Simulation summary

Compound  Space group  System  Method  Result  expt.
LaCoO3  Imma, orthorhombic  non-spin-polarized  r2SCAN meta-GGA  atomic volume 11.0 Å^3/atom  LaCoO3 (Pm-3m): volume = 11.15 Å³/atom (diffraction)
Er2Cr4O15  P-3, trigonal  -  r2SCAN+U  formation energy -2.23 eV per atom  -
EuMgIn3  I-4m2, tetragonal  -  GGA-PBE  maximum on-site magnetic moment 6.90 μ_B; magnetisation μ_0M 0.59 T; magnitude of the spin polarization at the Fermi level 18 %; lowest energy among non-FM spin configurations, referenced to FM 2 meV per magnetic atom  -
KCuO2  Cmcm, orthorhombic  -  r2SCAN+U  magnetization M 0.00 μ_B/atom  -